Simulation summary

1. triclinic CuZrSbO5 (space group P1): r²SCAN+rVV10 cell volume per atom 12 Å³ per atom
2. orthorhombic Al2Ge (space group Cmcm), spin-unpolarized: r²SCAN cell volume per atom 18 Å³ per atom
3. Cu2CTe3 (space group P21/m): r²SCAN+rVV10 cell volume per atom 22 Å³ per atom
4. monoclinic SrMnN2 (space group P21): r²SCAN cell volume per atom 14 Å³ per atom
5. triclinic Co3B2 (space group P-1): r²SCAN cell volume per atom 8 Å³ per atom
6. VMo3N4 (space group P63mc): PBEsol cell volume per atom 9 Å³ per atom
7. orthorhombic Mn3Zn2Ge5 (space group Cmcm): r²SCAN cell volume per atom 17 Å³ per atom
8. cubic LiTcO4 (lithium pertechnetate) (space group F-43m): r²SCAN cell volume per atom 25 Å³ per atom
9. cubic MgTe (magnesium telluride) (space group I-43m): r²SCAN+rVV10 cell volume per atom 42 Å³ per atom [experiment: MgTe (P63mc): volume = 33.00 Å³/atom (diffraction)]
10. Sr2YMnO5 (space group P21/m): r²SCAN+U cell volume per atom 14 Å³ per atom
11. triclinic CuSnOF7 (space group P-1): r²SCAN+rVV10 cell volume per atom 12 Å³ per atom
12. monoclinic Y7B3 (space group P21/m): r²SCAN cell volume per atom 24 Å³ per atom